Crystal  Space group  Case  Theory  Result  experiment
BaCaZr2O6  P4/mmm  lattice fixed to that of BaSrZr2O6  PET-OMat-S+D3(BJ) (machine-learned potential)  shear modulus (Hill average) 78.66 GPa; Young's modulus (Hill average) 200.4 GPa; elastic constant C11 296.9 GPa; elastic constant C12 77.99 GPa; elastic constant C13 70.83 GPa; elastic constant C33 297.8 GPa  -
B2NP  P3m1  -  PET-OMat-S (machine-learned potential)  shear modulus (Hill average) 178.7 GPa; Young's modulus (Hill average) 417.5 GPa; elastic constant C11 423.6 GPa; elastic constant C12 78.51 GPa; elastic constant C13 75.19 GPa; elastic constant C33 604.2 GPa  -
ordered Cd0.8Hg0.2Se  Cm  -  Stillinger-Weber (force field)  shear modulus (Hill average) 28.43 GPa; Young's modulus (Hill average) 72.39 GPa  -
Hg6S5Te  P3m1  -  Stillinger-Weber (force field)  shear modulus (Hill average) 20.81 GPa; Young's modulus (Hill average) 56.26 GPa; elastic constant C11 91.06 GPa; elastic constant C12 50.61 GPa; elastic constant C13 46.82 GPa; elastic constant C33 98.26 GPa  -
Pt2Pd3Ge2Sn3  P3m1  -  PET-OMat-S (machine-learned potential)  shear modulus (Hill average) 5.79 GPa; Young's modulus (Hill average) 16.97 GPa; elastic constant C11 85.83 GPa; elastic constant C12 83.71 GPa; elastic constant C13 74.24 GPa; elastic constant C33 92.55 GPa  -
HfNbCN  P3m1  -  PET-MAD-S 1.6 (machine-learned potential)  shear modulus (Hill average) 169.7 GPa; Young's modulus (Hill average) 421.6 GPa; elastic constant C11 512.5 GPa; elastic constant C12 158.2 GPa; elastic constant C13 129.4 GPa; elastic constant C33 594.4 GPa  -
HgCdSTe  R3m  -  SevenNet-0 (machine-learned potential)  shear modulus (Hill average) 9.16 GPa; Young's modulus (Hill average) 25.40 GPa; elastic constant C11 49.07 GPa; elastic constant C12 29.33 GPa; elastic constant C13 29.74 GPa; elastic constant C33 63.47 GPa  -
In2AlBi3  P3m1  on the lattice of In2AlSb3  MACE-MPA-0 (machine-learned potential)  shear modulus (Hill average) 8.28 GPa; Young's modulus (Hill average) 23.72 GPa; elastic constant C11 73.25 GPa; elastic constant C12 52.47 GPa; elastic constant C13 50.49 GPa; elastic constant C33 79.17 GPa  -
BeZnS2  P-6m2  -  MACE-MPA-0 (machine-learned potential)  shear modulus (Hill average) 29.09 GPa; Young's modulus (Hill average) 76.70 GPa; elastic constant C11 164.5 GPa; elastic constant C12 103.0 GPa; elastic constant C13 49.31 GPa; elastic constant C33 53.67 GPa  -
LaCo3Si2  P6/mmm  -  SevenNet-l3i5 (machine-learned potential)  shear modulus (Hill average) 66.04 GPa; Young's modulus (Hill average) 172.9 GPa; elastic constant C11 221.6 GPa; elastic constant C12 101.0 GPa; elastic constant C13 111.3 GPa; elastic constant C33 278.2 GPa  -
ordered Mg0.5Cd0.5Se  R-3m  -  vdW-DF-cx  shear modulus (Hill average) 38.41 GPa; Young's modulus (Hill average) 97.07 GPa; elastic constant C11 120.5 GPa; elastic constant C12 39.94 GPa; elastic constant C13 45.77 GPa  -
Cd5PbTe6  C2/m  -  PET-MAD-S 1.6 (machine-learned potential)  shear modulus (Hill average) 21.78 GPa; Young's modulus (Hill average) 56.67 GPa; Poisson's ratio (Hill average) 0.301; longitudinal speed of sound in a polycrystal 3.244 km/s; transverse speed of sound in a polycrystal 1.732 km/s; elastic Debye temperature 186.9 K  -
Cd2HgTe3  P3m1  -  Stillinger-Weber (force field)  shear modulus (Hill average) 17.98 GPa; Young's modulus (Hill average) 47.27 GPa; elastic constant C11 68.69 GPa; elastic constant C12 30.65 GPa; elastic constant C13 28.23 GPa; elastic constant C33 70.98 GPa  -
MnFeP2  Pmn21  -  PET-OMat-S (machine-learned potential)  shear modulus (Hill average) 120.7 GPa; Young's modulus (Hill average) 295.6 GPa  -
Fe9Pt2Pd  P4/mmm  -  EAM (force field)  shear modulus (Hill average) 32.97 GPa; Young's modulus (Hill average) 92.17 GPa; elastic constant C11 177.2 GPa; elastic constant C12 136.6 GPa; elastic constant C13 148.2 GPa; elastic constant C33 148.2 GPa  -
zinc blende GaSb  F-43m  -  PBEsol+D3  shear modulus (Hill average) 31.64 GPa; Young's modulus (Hill average) 79.84 GPa; elastic constant C11 84.67 GPa; elastic constant C12 41.38 GPa; elastic constant C44 40.81 GPa  shear modulus = 34 GPa (polycrystal, 298 K), Young's modulus = 76 GPa (sphalerite), C11 = 88.39 GPa (298 K, ultrasonic wave velocities), C12 = 40.23 GPa (cubic), C44 = 43.2 GPa (cubic)
vacancy-ordered double perovskite Cs2SnCl6  -  -  PET-OMat-S (machine-learned potential)  shear modulus (Hill average) 4.36 GPa; Young's modulus (Hill average) 11.09 GPa; elastic constant C11 12.80 GPa; elastic constant C12 5.84 GPa; elastic constant C44 5.06 GPa; Poisson's ratio (Hill average) 0.273  -
Cu3SbTe4  Pm-3m  -  PET-OMat-S (machine-learned potential)  shear modulus (Hill average) 20.55 GPa; Young's modulus (Hill average) 55.80 GPa; elastic constant C11 131.3 GPa; elastic constant C12 32.51 GPa; elastic constant C44 10.34 GPa  -
SnGe2SiO8  Cmm2  -  rigid-ion Morse (force field)  shear modulus (Hill average) 144.2 GPa; Young's modulus (Hill average) 367.1 GPa  -
CrNbCN  R3m  -  PET-OMat-S (machine-learned potential)  shear modulus (Hill average) 83.53 GPa; Young's modulus (Hill average) 226.1 GPa; elastic constant C11 464.8 GPa; elastic constant C12 189.2 GPa; elastic constant C13 162.0 GPa; elastic constant C33 373.0 GPa  -
ordered Mg0.5Hg0.5S  P-4m2  -  PBEsol  shear modulus (Hill average) 16.69 GPa; Young's modulus (Hill average) 45.73 GPa; elastic constant C11 90.11 GPa; elastic constant C12 38.85 GPa; elastic constant C13 51.97 GPa  -
In2ScGaO6  P-6m2  lattice fixed to that of In2ScAlO6  MACE-MPA-0 (machine-learned potential)  shear modulus (Hill average) 65.28 GPa; Young's modulus (Hill average) 173.9 GPa; elastic constant C11 263.6 GPa; elastic constant C12 163.1 GPa; elastic constant C13 112.5 GPa; elastic constant C33 254.6 GPa  -
Na2Zr3Cl8  R3m  -  PET-MAD-S 1.6 (machine-learned potential)  shear modulus (Hill average) 13.86 GPa; Young's modulus (Hill average) 36.50 GPa; elastic constant C11 68.05 GPa; elastic constant C12 25.26 GPa; elastic constant C13 17.29 GPa; elastic constant C33 49.59 GPa  -
Mo3Ni  Pm-3m  -  MACE-MPA-0 (machine-learned potential)  shear modulus (Hill average) 59.53 GPa; Young's modulus (Hill average) 165.7 GPa; elastic constant C11 302.3 GPa; elastic constant C12 230.5 GPa; elastic constant C44 83.57 GPa; Poisson's ratio (Hill average) 0.392  -
Al6P5As  Cm  -  MACE-MPA-0 (machine-learned potential)  shear modulus (Hill average) 30.41 GPa; Young's modulus (Hill average) 80.65 GPa  -
CdSiTe2  P-6m2  -  LDA  shear modulus (Hill average) 10.92 GPa; Young's modulus (Hill average) 30.15 GPa; elastic constant C11 53.87 GPa; elastic constant C12 43.11 GPa; elastic constant C13 25.05 GPa; elastic constant C33 83.56 GPa  -
open-framework Si (Si24)  Cmcm  -  PBE  shear modulus (Hill average) 47.24 GPa; Young's modulus (Hill average) 117.7 GPa; energy relative to the C2/m structure 21.08 meV/atom; Poisson's ratio (Hill average) 0.246; Vickers hardness (empirical estimate) 7.134 GPa  Si (Fd-3m): shear modulus = 66.2 GPa, Young's modulus = 160 GPa (roughly), Poisson's ratio = 0.279; Si (diamond, Fd-3m): Knoop hardness = 11.28 GPa (300 K)
KPbCl3  Pm-3m  -  MACE-MPA-0 (machine-learned potential)  shear modulus (Hill average) 8.24 GPa; Young's modulus (Hill average) 21.81 GPa; elastic constant C11 44.47 GPa; elastic constant C12 8.65 GPa; elastic constant C44 4.61 GPa; Poisson's ratio (Hill average) 0.324  -
alpha-quartz SiO2  -  -  PBE  shear modulus (Hill average) 42.04 GPa; Young's modulus (Hill average) 89.51 GPa; energy relative to the P3221 structure 0.00 meV/atom; transverse speed of sound in a polycrystal 4.120 km/s; elastic Debye temperature 562.4 K  shear modulus = 45 GPa (quartz, isotropic polycrystalline average), Young's modulus = 75.8 GPa (quartz, single crystal, whisker, 2-10 micron), transverse speed of sound = 4.05 km/s (Voigt-Reuss-Hill average of measured elastic constants), Debye temperature = 602 K (hexagonal, from elastic constants, from elastic data)
K2PdC2  P-3m1  -  r2SCAN  shear modulus (Hill average) 16.20 GPa; Young's modulus (Hill average) 42.48 GPa; elastic constant C11 39.92 GPa; elastic constant C12 18.45 GPa; elastic constant C13 11.41 GPa  -
Ba10InAl10Sn  Pmm2  -  MACE-MPA-0 (machine-learned potential)  shear modulus (Hill average) 18.46 GPa; Young's modulus (Hill average) 45.98 GPa; Poisson's ratio (Hill average) 0.246; longitudinal speed of sound in a polycrystal 3.554 km/s; transverse speed of sound in a polycrystal 2.064 km/s; elastic Debye temperature 213.2 K  -
Co2NiAg  I4/mmm  -  PET-OMat-S (machine-learned potential)  shear modulus (Hill average) 51.18 GPa; Young's modulus (Hill average) 138.7 GPa; elastic constant C11 195.9 GPa; elastic constant C12 164.7 GPa; elastic constant C13 127.0 GPa; elastic constant C33 209.6 GPa  -